Simulation summary

K2Ga2As2O7 (#166) | r²SCAN | volume: 17.6 Å³/atom
AgNbSe2 (#194) | r²SCAN | volume: 20.0 Å³/atom
Ta6NbSb (#200) | r²SCAN | volume: 18.4 Å³/atom
NaNiCu3As2 (#160) | r²SCAN | volume: 15.8 Å³/atom
CNOF5 (#1) | rev-vdW-DF2 | volume: 14.6 Å³/atom
Zr2TiMoGe2 (#71) | r²SCAN | volume: 17.7 Å³/atom
Na3LuSb2F12 (P3) | r²SCAN | volume: 12.8 Å³/atom
CaSnTe2 (#166) | r²SCAN+rVV10 | volume: 32.4 Å³/atom
Sc2WO6 (#18) | r²SCAN | volume: 11.7 Å³/atom
BiMg3Br3 (#221) | r²SCAN+rVV10 | volume: 26.5 Å³/atom
RuOsBeO (#156) | r²SCAN | volume: 10.4 Å³/atom
BiCuO3 (#161) | r²SCAN | volume: 11.7 Å³/atom
GaAl(PO4)2 (#5) | r²SCAN | volume: 14.3 Å³/atom
K2Na(BF4)3 (#198) | r²SCAN+rVV10 | volume: 15.3 Å³/atom
K4MgZnO4 (#50) | r²SCAN | volume: 16.7 Å³/atom
TlTe (#164) | r²SCAN+rVV10 | volume: 36.7 Å³/atom [experiment: TlTe (I4/mcm): volume 32.37 Å³/atom (diffraction)]
In3AlTeSe5 (#6) | r²SCAN+rVV10 | volume: 27.3 Å³/atom
MnPSe3 (R-3) | r²SCAN+rVV10 | volume: 23.4 Å³/atom
Li12Zn3Al3Sn2 (#160) | r²SCAN | volume: 15.9 Å³/atom
ThB2C2 (I4/mcm) | r²SCAN | volume: 11.2 Å³/atom
RbSrSb (Pnma) | HSE06+D3 | volume: 39.1 Å³/atom
Pt4Ge3As2Se3 (#146) | r²SCAN | volume: 18.4 Å³/atom
RbPSe2 (#44) | HSE | volume: 43.5 Å³/atom
K5BiMoO4 (#4) | r²SCAN | volume: 26.5 Å³/atom
InMoS2 (#187) | GGA-PBEsol | volume: 19.6 Å³/atom
TbCuS2 (#14) | r²SCAN | volume: 18.6 Å³/atom [experiment: volume 18.56 Å³/atom (diffraction)]
CsAu(OH)2 (#5) | r²SCAN | volume: 17.7 Å³/atom
TlCa2SbTe4 (#15) | r²SCAN+rVV10 | volume: 32.8 Å³/atom
Lu3ScPb2Po2 (#160) | r²SCAN | volume: 29.5 Å³/atom
LiAlBr4 (Cmcm) | DFT-LDA | volume: 25.4 Å³/atom
AgBaTeF (#129) | r²SCAN | volume: 25.1 Å³/atom
Ag3NbSe4 (#217) | r²SCAN+rVV10 | volume: 21.4 Å³/atom